Simulation summary

lithium magnesium zirconium nitride (LiMg₃Zr₄N₈) (space group P4̄m2, tetragonal) by DFT (r2SCAN) → volume 11 Å³/atom
delta1-molybdenum mononitride by DFT (PBEsol) → volume 10 Å³/atom; vs experimental value: MoN (P63mc): volume = 10.01 Å³/atom (diffraction)
Al2 Cu2 S1 Te3 (space group C2, monoclinic), (101)-oriented surface by r2SCAN+rVV10 → ionization energy 5.2 eV
Ac4 S4 Se1 Te1 (space group P2₁/m, monoclinic) by r2SCAN+rVV10 → shear modulus 32 GPa, Young's modulus 83 GPa
Ni17Rh2O20 (space group P-1) by DFT (r2SCAN) → formation energy -1.1 eV/atom
Ge3Si (space group P3m1) by hybrid DFT (HSE06) → computed least direct gap 0.66 eV, computed band gap with spin-orbit coupling 0.56 eV
Br1 Cd2 Cl5 Cs1 Rb1 (space group Pmc2₁, orthorhombic), (100)-oriented surface by r2SCAN+rVV10 → surface energy 0.3 J/m2
N3 S2 Sc6 Tl2 (space group P3̄m1, trigonal) by DFT (r2SCAN) → volume 16 Å³/atom